- germanium(IV) selenide (space group P$\bar{3}$m1): DFT (LDA) N(E) within ~0.2 eV of E$_{F}$ 0.316 states/eV per atom, mean Fermi speed 3.587 10⁵ m/s
- Nb$_{2}$CN (space group R$\bar{3}$m), biaxially strained by -0.75% in the (10$\bar{1}$0) plane: DFT-PBEsol N(E) within ~0.2 eV of E$_{F}$ 0.315 states/eV per atom, mean Fermi speed 7.294 10⁵ m/s, strain-induced change in total energy 2.403 meV per atom, direction-averaged in-plane stress σ$_{ip}$ (positive for tension) -4.548 GPa
- SrPb$_{3}$ (space group Pm$\bar{3}$m): MS2 (remark: doubtful) N(E) within ~0.2 eV of E$_{F}$ 0.473 states/eV per atom, mean Fermi speed 4.751 10⁵ m/s
- W$_{2}$Si$_{3}$C$_{5}$ (space group P3m1): DFT-PBE N(E) within ~0.2 eV of E$_{F}$ 0.353 states/eV per atom
- CuZnS2 (space group C2/m): DFT-PBE N(E) within ~0.2 eV of E$_{F}$ 0.330 states/eV per atom, mean Fermi speed 5.731 10⁵ m/s
- ReSSe (space group P-6m2): DFT-PBE N(E) within ~0.2 eV of E$_{F}$ 0.867 states/eV per atom
- Hg$_{2}$SeTe (space group Amm2): DFT-PBE N(E) within ~0.2 eV of E$_{F}$ 0.385 states/eV per atom, mean Fermi speed 5.703 10⁵ m/s
- Fe$_{5}$Ni (space group R$\bar{3}$m), biaxially strained by -1.6% in the (11$\bar{2}$0) plane: DFT-PBE N(E) within ~0.2 eV of E$_{F}$ 0.978 states/eV per atom, spin polarisation in the vicinity of the Fermi level -49.62 %, highest spin moment of any atom 2.803 Bohr magnetons, strain-induced change in total energy 2.693 meV per atom, direction-averaged in-plane stress σ$_{ip}$ (positive for tension) -1.890 GPa
- KFeSe$_{2}$ (space group C2/c), biaxially strained by +3% in the (001) plane, cell otherwise fixed: DFT-PBE (remark: not the ground state) N(E) within ~0.2 eV of E$_{F}$ 0.444 states/eV per atom, spin polarisation in the vicinity of the Fermi level 65.06 %, highest spin moment of any atom 2.499 Bohr magnetons, strain-induced change in total energy 4.720 meV per atom, direction-averaged in-plane stress σ$_{ip}$ (positive for tension) 0.900 GPa [measured: unstrained KFeSe2 (C2/c): ordered moment 3 μB (powder, for Fe, neutron diffraction)]
- CrNiSb (space group P$\bar{6}$2m), biaxially strained by +1% in the (0001) plane: DFT-PBEsol (remark: doubtful) N(E) within ~0.2 eV of E$_{F}$ 0.411 states/eV per atom, spin polarisation in the vicinity of the Fermi level 4.81 %
- SnZrWSe$_{6}$ (space group P3m1): rev-vdW-DF2 N(E) within ~0.2 eV of E$_{F}$ 0.240 states/eV per atom
- CoNi$_{2}$Si$_{6}$ (space group P$\bar{3}$m1), biaxially strained by +1.5% in the (0001) plane, cell otherwise fixed: DFT-PBE N(E) within ~0.2 eV of E$_{F}$ 0.216 states/eV per atom, strain-induced change in total energy 6.695 meV per atom, direction-averaged in-plane stress σ$_{ip}$ (positive for tension) 5.260 GPa
- LiPdGa$_{2}$ (space group Fm$\bar{3}$m), external pressure of 15 GPa: DFT-r2SCAN N(E) within ~0.2 eV of E$_{F}$ 0.208 states/eV per atom, mean Fermi speed 11.26 10⁵ m/s
- Co$_{3}$Pt$_{2}$Ni$_{3}$ (space group P$\bar{4}$m2), biaxially strained by +0.8% in the (001) plane: DFT (LDA) N(E) within ~0.2 eV of E$_{F}$ 1.316 states/eV per atom, spin polarisation in the vicinity of the Fermi level -52.31 %, highest spin moment of any atom 1.630 Bohr magnetons, strain-induced change in total energy 1.181 meV per atom, direction-averaged in-plane stress σ$_{ip}$ (positive for tension) 2.186 GPa
- PbSi$_{3}$C$_{3}$Sn (space group P3m1): DFT-PBEsol N(E) within ~0.2 eV of E$_{F}$ 0.225 states/eV per atom
- Ge$_{5}$C$_{3}$ (space group P3m1), external pressure of 4 GPa: optB86b-vdW N(E) within ~0.2 eV of E$_{F}$ 0.324 states/eV per atom
- TiNb$_{2}$MoN$_{4}$ (space group P3m1), biaxially strained by +1% in the (11$\bar{2}$0) plane: revPBE N(E) within ~0.2 eV of E$_{F}$ 0.389 states/eV per atom
- TlAlBi$_{2}$ (space group P4/mmm): SCAN N(E) within ~0.2 eV of E$_{F}$ 0.462 states/eV per atom
- Ni$_{4}$SiGe$_{3}$ (space group Pm), biaxially strained by +1% in the (001) plane: TPSS N(E) within ~0.2 eV of E$_{F}$ 0.294 states/eV per atom
- calcium pernitride (space group I4/mmm): rev-vdW-DF2 N(E) within ~0.2 eV of E$_{F}$ 0.455 states/eV per atom, mean Fermi speed 5.372 10⁵ m/s
- hcp aluminium (space group P6$_{3}$/mmc), biaxially strained by -1% in the (0001) plane: DFT-PBEsol N(E) within ~0.2 eV of E$_{F}$ 0.423 states/eV per atom, mean Fermi speed 14.74 10⁵ m/s
- TaNbN$_{2}$ (space group P3m1): WC N(E) within ~0.2 eV of E$_{F}$ 0.251 states/eV per atom, mean Fermi speed 3.314 10⁵ m/s
- TiAl2 (space group Immm), on the lattice of NiAl2: DFT-PBE N(E) within ~0.2 eV of E$_{F}$ 1.359 states/eV per atom, mean Fermi speed 2.514 10⁵ m/s
- simple cubic germanium: WC N(E) within ~0.2 eV of E$_{F}$ 0.484 states/eV per atom, mean Fermi speed 14.13 10⁵ m/s
- FeCoPdCu (space group Pmmm), -3% biaxial strain in the (001) plane: LAK N(E) within ~0.2 eV of E$_{F}$ 0.505 states/eV per atom, mean Fermi speed 3.991 10⁵ m/s, spin polarisation in the vicinity of the Fermi level -60.03 %, highest spin moment of any atom 3.198 Bohr magnetons
- TaWC2 (space group Pmm2): rSCAN N(E) within ~0.2 eV of E$_{F}$ 0.598 states/eV per atom, mean Fermi speed 3.749 10⁵ m/s
- Cu$_{7}$Zn (space group P2/m): DFT-PBEsol N(E) within ~0.2 eV of E$_{F}$ 0.320 states/eV per atom
- LiAl$_{2}$ (space group Fm$\bar{3}$m): LDA+SOC N(E) within ~0.2 eV of E$_{F}$ 0.377 states/eV per atom, mean Fermi speed 10.87 10⁵ m/s
- Ni$_{2}$InSb (space group Fm$\bar{3}$m): DFT-PBEsol N(E) within ~0.2 eV of E$_{F}$ 0.524 states/eV per atom, mean Fermi speed 4.731 10⁵ m/s, G$_{VRH}$ 8.87 GPa, E$_{VRH}$ 25.99 GPa, second-order elastic constant C$_{11}$ 146.0 GPa, second-order elastic constant C$_{12}$ 113.3 GPa
- SrCaAl$_{4}$Si$_{4}$ (space group P2/m), biaxially strained by -3% in the (001) plane, cell otherwise fixed: DFT-PBE (remark: doubtful) N(E) within ~0.2 eV of E$_{F}$ 0.101 states/eV per atom
- TaSiC$_{2}$ (space group P3m1): DFT (LDA) N(E) within ~0.2 eV of E$_{F}$ 0.498 states/eV per atom, mean Fermi speed 3.310 10⁵ m/s
- NbTaCr$_{2}$N$_{2}$ (space group P4mm), in the unit cell of NbWCr$_{2}$N$_{2}$: DFT-r2SCAN (remark: doubtful: the average over energy may be far from the value at the Fermi level itself, and can even change the other way) N(E) within ~0.2 eV of E$_{F}$ 0.349 states/eV per atom